crystal  symmetry  system  theory  remark  theoretical band gap [eV]  measured
HfZr  P-6m2  (11-20) surface, 9.5 Å film  WC  -  0.0  -
Zn₂CdO₃  R3  -  mBJ  -  2.0  -
AlIn₂ScN₄  Pmmm  -  PBEsol0  -  2.5  -
Al2GaP2As  P3m1  (11-20) surface, 5.9 Å film  PBE0@PBE  -  1.8  -
Cd₂SSe  P3m1  (11-20) surface, slab thickness = 6.3 Å  PBE0@PBE  -  3.5  -
rhombohedral lanthanum gallate  R-3c  (11-20) surface, slab thickness = 11.1 Å  PBEsol  -  2.8  bulk LaGaO3 (orthorhombic perovskite, Pnma): band gap = 4.4 eV
Pd₃Ir  P-3m1  (10-10) surface, slab thickness = 4.7 Å  PBEsol  -  0.0  -
silicon diselenide  I-42d  (110) surface, slab thickness = 10.6 Å  WC  -  2.0  bulk SiSe2 (phase not stated): band gap = 2.4 eV
AlGaIn₂O₆  Cm  -  LDA  -  1.9  -
3R-tungsten disulfide  -  two-dimensional crystal, layer number N = 1  r2SCAN+rVV10  -  2.1  WS2 (R3m): optical gap = 1.95 eV (film, 1 layer, 295 K, micro-photoluminescence peak)
MoOS  Cmmm  (100) surface, slab thickness = 10.4 Å  PBE  -  0.0  -
Hf₃SrBa₂O₉  Cmmm  -  PBE  -  3.6  -
Ga₃CuCo  P3m1  (11-20) surface, slab thickness = 6.2 Å  PBE  -  0.0  -
TiHfS₂Se₂  P2/m  two-dimensional crystal, 2L  r2SCAN+D3(BJ)  -  0.3  -
Li5PCl2  P2/m  -  HSE06@PBE  -  2.4  -
GaInSe₂  R3m  two-dimensional crystal, 4L  HSE03  -  1.2  -
AlGaAs₂  Pmn2₁  (100) surface, slab thickness = 6.0 Å  HSE06@PBE  -  0.9  -
A-type Lu2O3  P-3m1  (0001) surface, 11.4 Å film  HSE06@PBE  -  5.6  bulk Lu2O3 (Ia-3): band gap = 5.5 eV (optical edge)
VTi₃O₈  Cm  -  r²SCAN  doubtful: the gap is so narrow that the bands may be crossed or inverted  0.1  -
L10 PtCo  -  -  r²SCAN  -  0.0  PtCo (phase not stated): band gap = 0 eV (metallic, no gap)
AlGaInAs₃  Imm2  (010) surface, slab thickness = 6.2 Å  r2SCAN+D3(BJ)  -  0.5  -
SnCa₃H₂  Cmcm  (110) surface, slab thickness = 13.8 Å  PBEsol  doubtful: the gap is so narrow that the bands may be crossed or inverted  0.1  -
cesium dihydrogen phosphate  P2₁/m  -  B3LYP  -  7.1  -
Zr₃Si  P4₂/n  (100) surface, slab thickness = 10.9 Å  PBEsol  -  0.0  bulk Zr3Si (Ti3P type, P42/n): band gap = 0 eV (a metal, no gap)